Simulation summary

Within PET-OMAD-S (machine-learned potential), Ti (space group P6/mmm) is found to have an elastic stiffness coefficient c44 of 37.39 GPa, a Poisson's ratio νH in the Hill approximation of 0.283, an aggregate compressional wave velocity VP of 5.944 km/s, a vt (polycrystal) of 3.269 km/s and a Debye characteristic temperature from elastic data of 426.5 K. In the lab, it shows a C44 of 70.5 GPa (300 K, measured polycrystal stiffness). In the lab, Ti (P63/mmc) shows a Poisson's ratio of 0.32 (polycrystal, 295 K), a longitudinal speed of sound of 6100 m/s, or 6.1 km/s (298 K), a transverse speed of sound of 3.125 km/s (polycrystal, 295 K) and a Debye temperature of 420 K (compiled low-temperature limit).
Within SevenNet-0 (machine-learned potential), Al₂AgTi (space group No. 119) is found to have an elastic stiffness coefficient c44 of 24.03 GPa, a Poisson's ratio νH in the Hill approximation of 0.414, an aggregate compressional wave velocity VP of 4.619 km/s, a vt (polycrystal) of 1.767 km/s and a Debye characteristic temperature from elastic data of 234.5 K.
In₃P₂Sb (space group No. 119) was studied in DFT (PBEsol), where its elastic stiffness coefficient c44 equals 33.95 GPa, its Poisson's ratio νH in the Hill approximation equals 0.298, its Vickers hardness HV from an empirical formula equals 3.994 GPa, its aggregate compressional wave velocity VP equals 4.214 km/s, its vt (polycrystal) equals 2.261 km/s and its Debye characteristic temperature from elastic data equals 246.8 K.
Nb₂WHfN₄ (space group No. 187) was studied in PET-MAD-S 1.6 (machine-learned potential), where its elastic stiffness coefficient c44 equals 153.5 GPa, its Poisson's ratio νH in the Hill approximation equals 0.247, its aggregate compressional wave velocity VP equals 6.407 km/s, its vt (polycrystal) equals 3.716 km/s and its Debye characteristic temperature from elastic data equals 556.9 K.
NbMoHf₂N₄ (space group No. 119) was studied in SevenNet-l3i5 (machine-learned potential), where its elastic stiffness coefficient c44 equals 32.28 GPa, its Poisson's ratio νH in the Hill approximation equals 0.387, its aggregate compressional wave velocity VP equals 5.817 km/s, its vt (polycrystal) equals 2.498 km/s and its Debye characteristic temperature from elastic data equals 374.1 K.
YVO4 (space group I41/amd) was studied in DFT (PBEsol), where its elastic stiffness coefficient c44 equals 45.87 GPa, its Γ-point frequency of the computational cell's topmost phonon branch equals 899.6 cm-1, its Poisson's ratio νH in the Hill approximation equals 0.337, its aggregate compressional wave velocity VP equals 6.925 km/s, its vt (polycrystal) equals 3.438 km/s and its Debye characteristic temperature from elastic data equals 486.6 K. When it is measured, the C44 is 48.2 GPa (zircon, 300 K, ultrasonic). When YVO4 (I41/amd) is measured, the Poisson's ratio is 0.33 (single crystal, Nd-doped).
Within DFT (PBEsol), α-germanium telluride (under an applied pressure of 4 GPa) is found to have an elastic stiffness coefficient c44 of 70.12 GPa, a Poisson's ratio νH in the Hill approximation of 0.214, an aggregate compressional wave velocity VP of 4.323 km/s, a vt (polycrystal) of 2.609 km/s and a Debye characteristic temperature from elastic data of 296.4 K. In experiments on GeTe (R3m) at ambient pressure, the longitudinal speed of sound is 2.98 km/s (polycrystal, 300 K, resonant ultrasound), the transverse speed of sound is 1.8 km/s (polycrystal, resonant ultrasound spectroscopy) and the Debye temperature is 166 K (calorimetric, from liquid-helium-range heat capacity). In experiments on GeTe (rhombohedral, R3m) at ambient pressure, the Poisson's ratio is 0.25 (ceramic, 300 K, derived from ultrasonic sound velocities).
Within PET-MAD-S 1.6 (machine-learned potential), ordered Ta₁.₅Nb₀.₅C (space group No. 156) is found to have an elastic stiffness coefficient c44 of 80.74 GPa, a Poisson's ratio νH in the Hill approximation of 0.306, an aggregate compressional wave velocity VP of 5.394 km/s, a vt (polycrystal) of 2.851 km/s and a Debye characteristic temperature from elastic data of 394.8 K.
Within PET-OMAD-S (machine-learned potential), CdSnSeTe (space group P3m1) is found to have an elastic stiffness coefficient c44 of 12.19 GPa and a Poisson's ratio νH in the Hill approximation of 0.405.
Within DFT-LDA, B2 NiAl (space group Pm-3m) is found to have an elastic stiffness coefficient c44 of 134.3 GPa, a Poisson's ratio νH in the Hill approximation of 0.308, an aggregate compressional wave velocity VP of 6.886 km/s, a vt (polycrystal) of 3.628 km/s and a Debye characteristic temperature from elastic data of 537.1 K. Experiment gives it a C44 of 112 GPa (B2, single crystal, 298 K) and a Poisson's ratio of 0.313 (298 K).
Within PET-OMat-S (machine-learned potential), Al2PAs (space group R-3m) is found to have an elastic stiffness coefficient c44 of 55.58 GPa, a Poisson's ratio νH in the Hill approximation of 0.285, an aggregate compressional wave velocity VP of 6.498 km/s, a vt (polycrystal) of 3.563 km/s and a Debye characteristic temperature from elastic data of 455.9 K.
Within DFT (PBEsol), rock-salt zirconium nitride (space group No. 225) is found to have an elastic stiffness coefficient c44 of 124.0 GPa, a Poisson's ratio νH in the Hill approximation of 0.250, an aggregate compressional wave velocity VP of 8.104 km/s, a vt (polycrystal) of 4.679 km/s and a Debye characteristic temperature from elastic data of 679.1 K. As measured, it has a C44 of 138 GPa (295 K, neutron scattering), a Poisson's ratio of 0.25 and a Debye temperature of 515 K (calorimetric, heat capacity).